Ga3AlSbN3 (Pm) by DFT-r2SCAN (remark: without LO-TO splitting) → highest-frequency Γ mode without LO–TO splitting 781 1/cm
Ga5AlP4As2 (P3m1) by PET-OMat-S (machine-learned potential) → frequency of the lowest Γ-point optical mode (negative values denote imaginary frequencies) 39.76 1/cm
Cs4ZnP2 (R-3m), -1.6% isotropic strain within the (0001) plane by DFT-HSE06 → theoretical band gap 1.6 eV
NbTa4Mo (P3m1) by HISS → theoretical band gap 0.0 eV
RuCu3Al4 (Cmmm) by DFT-PBEsol → density of states N(E) averaged over approximately EF ± 0.2 eV 0.331 states/eV per atom, G_Hill 67.98 GPa, isotropic Young's modulus in the Voigt–Reuss–Hill (VRH) scheme 177.7 GPa, polycrystalline Poisson's ratio ν (Hill average) 0.307, vL (polycrystal) 6.165 km/s, polycrystalline transverse sound velocity 3.255 km/s
Cr3Si (Fm-3m) by MACE-MPA-0 (machine-learned potential) → E_form -0.2 eV per atom; vs measured: Cr3Si (A15, Pm-3n): formation enthalpy -138.1 kJ/mol
Ti2Ru3Sb2 (R3m) by DFT-r2SCAN → harmonic mean of the directional hole effective masses 0.633 m_e
In2Te5(I) by PET-MAD-S 1.6+D3(BJ) (machine-learned potential) (remark: doubtful) → atomic volume 35 Å^3/atom; vs measured: In2Te5 (C2/c): volume 35.19 Å³/atom (diffraction)
wurtzite SiGe by vdW-DF3-opt2 → atomic volume 21 Å^3/atom
Ca2CdBr6 (C2/m) by SevenNet-l3i5+D3(BJ) (machine-learned potential) → atomic volume 31 Å^3/atom
YZn2Ge (P4/mmm) by AM05 → density of states N(E) averaged over approximately EF ± 0.2 eV 0.286 states/eV per atom, Fermi-surface average of vF 8.930 10⁵ m/s
NO2 (Im-3), at 2 gigapascals by HSE06+D3 → theoretical Eg^dir 4.514 eV